Computed values

When ZnSnO3 [Pca21] is calculated with PBEsol (remark: doubtful), the hole effective mass mh* harmonically averaged over directions is 2.384 m₀.

We ran PBEsol on AgSn [P4/mmm, #123] and found that its density is 9.040 g/cm^3, its mean nearest-neighbour distance is 3.058 angstrom, its lattice constant a is 3.154 angstrom, its lattice constant c is 4.183 angstrom and its mean distance d_avg of the 10 nearest atoms from the Sn site is 3.077 angstrom.

When strontium hexaboride [Pm-3m, #221] (-2.4% uniaxial strain along [110]) is calculated with PBEsol (remark: without LO-TO splitting), the highest phonon wavenumber at q = 0 (without LO–TO splitting) is 1245 cm-1.

We ran PBE+D3 on indium monotelluride [C2/m, #12] (+1.5% biaxial strain in the (001) plane, other dimensions held) (remark: doubtful: it relaxed to a cell whose proportions differ from the given one's by over 8%) and found that its strain energy is 4.100 meV per atom and its ⟨σ∥⟩ (tension positive) is 1.260 GPa.

We ran r2SCAN+D4 on ordered Cd0.25Hg0.75Te [P-4m2, #115] and found that its lowest Γ-point phonon frequency excluding acoustic modes (imaginary reported as negative) is 15.36 cm-1.

We ran r2SCAN on Co2Mn2O9V2 [P-3c1, #165] and found that its maximum local spin moment is 4.380 μ_B.

We ran PBEsol on delafossite copper aluminum oxide [R-3m, #166] and found that its static k value is 9. In the lab, it shows a static permittivity of 9.3 (single crystal, in the basal plane, infrared reflectance and fringe fit).

We ran SevenNet-0 (machine-learned potential) on ε-iron monosilicide [P213, #198] (-2% uniaxial strain along [001]) and found that its cell volume per atom is 11 Å³ per atom.

When Ba2CaO6Te [Fm-3m, #225] (at 12 GPa) is calculated with PET-OMat-S+D3(BJ) (machine-learned potential), the cell volume per atom is 14 Å³ per atom.

When ClHHfO [Pmm2, #25] is calculated with PBE, the cell volume per atom is 15 Å³ per atom.

We ran PBE on Al4MnPt [I422, #97] (on the lattice of MnCuAl4) and found that its mean nearest-neighbour distance is 2.550 angstrom and its mean distance d_avg of the 10 nearest atoms from the Pt site is 2.565 angstrom.

We ran PET-OMAD-S (machine-learned potential) on GaGeNb3V3 [R3, #146] and found that its bulk modulus is 157 GPa.